{"formula": "hexagonal perovskite Ba₅Ta₄O₁₅", "xc": "r²SCAN", "lattice constant a [Å]": 5.805, "lattice constant c [Å]": 11.85, "density [g/cm³]": 7.922, "mean distance to the nearest neighbour [Å]": 2.099, "mean distance from Ta to its 3 nearest neighbours [Å]": 1.903, "measured": "a = 5.789, c = 11.82 Å (298 K, powder X-ray diffraction)"}
{"formula": "CdHg₃Se₃Te", "sg": "R3m", "case": "neutral tellurium-on-cadmium antisite, 32-atom supercell, referenced to the pure elements", "xc": "PBEsol", "formation energy [eV]": 2.32}
{"formula": "Sr₃CaS₄(110) surface", "sg": "P4/mmm", "case": "11.8-Å-thick slab", "xc": "r²SCAN+D3(BJ)-ATM", "electron affinity [eV]": 1.85}
{"formula": "chalcopyrite silver indium ditelluride", "case": "rhenium at the silver position, 1 out of 10", "xc": "WC", "remark": "doubtful", "net spin moment of the cell [μB]": 0.000}
{"formula": "In₃Al₃GaP₂As₅", "sg": "Cm", "xc": "HSE06", "shear modulus (Hill average) [GPa]": 39.60, "Young's modulus (Hill average) [GPa]": 100.0, "energy of mixing from In3Al4P2As5 and In3Ga4P2As5 in the Cm structure [meV/atom]": 1.585, "Poisson's ratio (Hill average)": 0.263, "Vickers hardness (empirical estimate) [GPa]": 5.980, "longitudinal speed of sound in a polycrystal [km/s]": 5.211}
{"formula": "La₃NiCu₃(100) surface", "sg": "C2/m", "case": "10.0-Å-thick slab", "xc": "SOGGA", "work function [eV]": 3.04}
{"formula": "AuCu4Sn3", "sg": "Pmm2", "xc": "HSE06", "density of states within about 0.4 eV of the Fermi level [states/eV per atom]": 0.314}
{"formula": "FeNiAl₂", "sg": "P4/mmm", "case": "copper at the nickel position, 1 out of 8", "xc": "HSE06", "density of states within about 0.4 eV of the Fermi level [states/eV per atom]": 0.215}
{"formula": "scandium orthoaluminate (ScAlO₃)", "sg": "P2₁/m", "case": "(010)-oriented surface, 6.5-Å-thick slab", "xc": "HSE12s", "calculated smallest direct gap [eV]": 5.284}
{"formula": "Zn6SSe5", "sg": "Pmm2", "case": "neutral O interstitial, 24-atom cell, from the pure elements", "xc": "r²SCAN", "formation energy [eV]": 0.12}
{"formula": "Ag2F5", "sg": "C2/c", "case": "(110) surface, 9.6 Å film", "xc": "HSE06", "remark": "doubtful: it includes the strain energy of another functional's geometry", "surface energy [J/m2]": -0.21}
{"formula": "Pb₅CdS₆(101̄0) surface", "sg": "P3̄m1", "case": "7.1-Å-thick slab", "xc": "LDA", "electron affinity [eV]": 4.41}
{"formula": "WC-type niobium(III) nitride", "case": "germanium at the niobium position, 1 out of 18", "xc": "rev-vdW-DF2", "density of states within about 0.4 eV of the Fermi level [states/eV per atom]": 0.248}
{"formula": "wurtzite InAs", "sg": "P63mc", "case": "Ti substituting for In, 1 in 18", "xc": "HSE06", "calculated widest gap near the Fermi level [eV]": 0.637, "measured": "InAs (wurtzite, P63mc): band gap = 0.44 eV (nanostructure, 300 K, polarized photocurrent spectroscopy)"}
{"formula": "tetragonal dimagnesium cobalt pentahydride", "case": "iron at the cobalt position, 1 out of 8", "xc": "HSE06", "calculated widest gap near the Fermi level [eV]": 1.086, "calculated gap between filled and empty levels [eV]": 1.086, "net spin moment of the cell [μB]": 1, "largest spin moment on one atom [μB]": 0.681, "measured": "undoped Mg2CoH5 (P4/nmm): band gap = 2.0 eV (empty Mg p-states to valence band edge, X-ray absorption and emission)"}
{"formula": "Hf₃TiPt₁₈In₂", "sg": "I4mm", "xc": "OFR2", "remark": "doubtful: it includes the strain energy of another functional's geometry", "formation energy [eV/atom]": -0.87}
{"formula": "W₂TiVO₈(100) surface", "sg": "Imm2", "case": "10.1-Å-thick slab", "xc": "CHGNet 0.3.0 (machine-learned potential)", "surface energy [J/m2]": 0.55}
{"formula": "Au₃Sn₄(100) surface", "sg": "C2/m", "case": "11.3-Å-thick slab", "xc": "HSE06", "work function [eV]": 4.32}
{"formula": "Sc₃PdAg₃O₈", "sg": "C2/m", "case": "neutral scandium monovacancy (site 1 of 2), periodic cell with 30 atoms", "xc": "TPSSh", "remark": "doubtful: the moment doesn't fit the electron count, so bands are partly filled on this k-mesh", "calculated widest gap near the Fermi level [eV]": 0.618, "calculated gap between filled and empty levels [eV]": 0.000, "net spin moment of the cell [μB]": 1.499, "largest spin moment on one atom [μB]": 0.167}
{"formula": "Au2Ag8In", "sg": "C2/m", "case": "(110) surface, 7.9 Å film", "xc": "HSE06", "remark": "doubtful: it includes the strain energy of another functional's geometry", "surface energy [J/m2]": 0.91}
{"formula": "Y₂Ni₂O₇", "sg": "Fd3̄m", "case": "phosphorus at the oxygen position (next to 2 Ni), 1 out of 28", "xc": "r²SCAN", "net spin moment of the cell [μB]": 5, "largest spin moment on one atom [μB]": 0.890}
{"formula": "TlIn₃ZrTe₄", "sg": "P1̄", "xc": "MACE-MPA-0 (machine-learned potential)", "volume [Å³/atom]": 33.2}
{"formula": "HfAg₃S₄", "sg": "P4̄3m", "case": "scandium at the hafnium position, 1 out of 4", "xc": "r²SCAN+SOC", "density of states within about 0.4 eV of the Fermi level [states/eV per atom]": 0.732}
{"formula": "Zr₅Se₄(110) surface", "sg": "I4/m", "case": "7.3-Å-thick slab", "xc": "r²SCAN", "work function [eV]": 3.48}